Computed values

With DFT-PBEsol, we obtain for La3Te2S (P-3m1) (at 4 GPa) an average volume per atom of 28.2 Å³ per atom. Calculations on Mg2Pb2SeTe3 (P-4m2) with DFT (LDA) yield an average volume per atom of 36.7 Å³ per atom. Calculations on Mg3CdHgSeTe4 (Cm) with PET-OMAD-S (machine-learned potential) yield an average volume per atom of 32.4 Å³ per atom. With MACE-MPA-0 (machine-learned potential), we obtain for 27R-silicon carbide (R3m) an average volume per atom of 10.6 Å³ per atom. As measured, it has a volume of 10.34 Å³/atom (27-layer polytype, diffraction). With DFT-PBEsol, we obtain for La2AlGe (C2) an average volume per atom of 26.8 Å³ per atom. With mBEEF, we obtain for Y2VAsO8 (I-4m2) an average volume per atom of 13.4 Å³ per atom. With rev-vdW-DF2, we obtain for BaCa3O4 (Cmmm) an average volume per atom of 15.6 Å³ per atom. With BEEF-vdW, we obtain for SiGe (Fmmm) (at 2 GPa) an average volume per atom of 22.7 Å³ per atom. With DFT-PBEsol, we obtain for Be4IrTl (F-43m) an average volume per atom of 11.0 Å³ per atom. Calculations on BaPtZn (Cmcm) with DFT-PBEsol yield an average volume per atom of 25.0 Å³ per atom. Calculations on Ga5AlAs6 (P3m1) with PET-OMAD-S+D3(BJ) (machine-learned potential) yield an average volume per atom of 22.0 Å³ per atom. With PET-OMAD-S (machine-learned potential), we obtain for AlB2N3 (P3m1) an average volume per atom of 7.4 Å³ per atom. Calculations on BeZn2Se2Te (P3m1) with DFT-r2SCAN yield an average volume per atom of 22.7 Å³ per atom. Calculations on Mg2Hg3Se3Te2 (R3m) with PET-OMAD-S+D3(BJ) (machine-learned potential) yield an average volume per atom of 29.1 Å³ per atom. Calculations on Mo4AuC2As (P-6m2) with r2SCAN-L yield an average volume per atom of 13.9 Å³ per atom. Calculations on Al5PAsSb3 (Imm2) (at 1 GPa) with DFT-r2SCAN yield an average volume per atom of 25.7 Å³ per atom. With PET-MAD-S 1.6+D3(BJ) (machine-learned potential), we obtain for MgSe (R3m) (+1.6% uniaxial strain along [1-100]) an average volume per atom of 26.1 Å³ per atom. With rigid-ion Morse (force field), we obtain for orthorhombic tridymite (silica) (C222_1) (-2% biaxial strain in the (100) plane) an average volume per atom of 14.4 Å³ per atom. Experiment gives unstrained SiO2 (C2221) a volume of 15.08 Å³/atom (diffraction). With r2SCAN-L, we obtain for TaCuAg (P4/nmm) an average volume per atom of 16.0 Å³ per atom. With DFT-PBEsol, we obtain for Li2AgAuS2 (C2/m) an average volume per atom of 18.5 Å³ per atom. With DFT-PBEsol, we obtain for Hg7S3SeTe3 (R3m) an average volume per atom of 29.6 Å³ per atom. Calculations on ScGaAlN3 (P3m1) (+0.75% biaxial strain in the (0001) plane) with DFT-r2SCAN yield an average volume per atom of 9.8 Å³ per atom. Calculations on TiSi2-type RuAl2 (-1% biaxial strain in the (100) plane) with DFT-HSE06 yield an average volume per atom of 13.4 Å³ per atom. With DFT-HSE06, we obtain for Pd4Ag (R-3m) an average volume per atom of 15.4 Å³ per atom. Calculations on GaN (R3m) (at 2.5 GPa) with CAM-B3LYP yield an average volume per atom of 11.2 Å³ per atom. In experiments on GaN (P63mc) at ambient pressure, the volume is 11.52 Å³/atom (diffraction). With MACE-MPA-0+D3(BJ) (machine-learned potential), we obtain for MgZrN2 (R-3m) (-2% biaxial strain in the (0001) plane) an average volume per atom of 10.9 Å³ per atom. Calculations on Rb2TlI3 (Immm) (+0.75% biaxial strain in the (001) plane) with DFT-PBEsol yield an average volume per atom of 46.2 Å³ per atom. Calculations on Hf4GaSi (I422) with DFT-PBEsol yield an average volume per atom of 18.7 Å³ per atom. With DFT-r2SCAN, we obtain for TaNb2Mo (Immm) an average volume per atom of 17.3 Å³ per atom. Calculations on HfMnCoGe (F-43m) with GAM yield an average volume per atom of 13.3 Å³ per atom. With r2SCAN+rVV10, we obtain for IrRhAl2 (Fm-3m) an average volume per atom of 13.2 Å³ per atom. Calculations on Be2SSe (P-4m2) with PBEsol+D3(BJ) yield an average volume per atom of 15.1 Å³ per atom.